{"formula": "rock salt sodium bromide", "sg": "Fm-3m", "xc": "r2SCAN+rVV10", "remark": "of the electrons alone, at long wavelengths", "refractive index": 1.66, "birefringence": 0.000, "experimental value": "refractive index 1.6412 (at 589.3 nm)"}
{"formula": "Rb2TeI6", "sg": "Fm-3m", "case": "on the r2SCAN+rVV10 structure", "xc": "DD-r2SCANH with spin-orbit coupling", "computed band gap [eV]": 1.94, "experimental value": "Rb2TeI6 (P4/mnc): optical gap 1.46 eV (300 K, diffuse reflectance)"}
{"formula": "trigonal Cu2BaGeS4", "sg": "P3121", "xc": "MS2", "computed band gap [eV]": 1.37, "experimental value": "band gap 2.47 eV (powder)"}
{"formula": "cubic HgF2 (mercuric fluoride)", "sg": "Fm-3m", "xc": "revPBE+D3", "formation energy [eV/atom]": -1.33, "experimental value": "formation enthalpy -422.6 kJ/mol (fluorite (C1), 298.15 K)"}
{"formula": "alpha-V2O5", "sg": "Pmmn", "xc": "r2SCAN", "volume [Å³/atom]": 12.7, "experimental value": "volume 12.80 Å³/atom (292 K, diffraction)"}
{"formula": "orthorhombic gadolinium scandium sulfide GdScS3", "sg": "Pnma", "xc": "LDA", "formation energy [eV/atom]": -2.12}
{"formula": "pyrite-type ruthenium disulfide", "sg": "Pa-3", "xc": "revTPSS", "computed least direct gap [eV]": 0.89, "experimental value": "smallest direct gap 1.85 eV"}
{"formula": "orthorhombic ZrGeTe4", "sg": "Cmc21", "xc": "B3LYP", "remark": "it relaxed far from the starting structure", "computed band gap [eV]": 1.76, "experimental value": "band gap 0.5 eV (photoresponse onset)"}
{"formula": "B1 barium sulfide", "case": "r2SCAN+rVV10 optimized structure", "xc": "r2SCAN", "electronic permittivity": 4.41, "experimental value": "electronic permittivity 4.64 (rock-salt)"}
{"formula": "YInO3", "sg": "P63cm", "xc": "r2SCANh", "formation energy [eV/atom]": -2.87}
{"formula": "orthorhombic barium bismuth iron sulfide Ba2BiFeS5", "sg": "Pnma", "xc": "r2SCAN+D4", "formation energy [eV/atom]": -1.45}
{"formula": "B2 ruthenium aluminide", "sg": "Pm-3m", "xc": "vdW-DF-cx", "magnetic moment [μB/atom]": 0.00}
{"formula": "trigonal tellurium", "sg": "P3121", "xc": "HSE06, corrected for spin-orbit coupling", "computed band gap [eV]": 0.80, "experimental value": "band gap 0.33 eV (0 K)"}
{"formula": "tetragonal Pb2CsBr5", "sg": "I4/mcm", "xc": "vdW-DF2", "bulk modulus [GPa]": 15, "experimental value": "bulk modulus 11.5 GPa (tetragonal layered, high-pressure diffraction)"}
{"formula": "K2SiO3", "sg": "P21/c", "xc": "SCAN", "formation energy [eV/atom]": -2.56, "experimental value": "K2SiO3 (phase not stated): formation enthalpy -357.1 kcal/mol (single crystal, 298 K)"}
{"formula": "Tl2Hg3Se4", "sg": "C2/c", "xc": "OFR2", "volume [Å³/atom]": 27.7, "experimental value": "volume 27.26 Å³/atom (293 K, diffraction)"}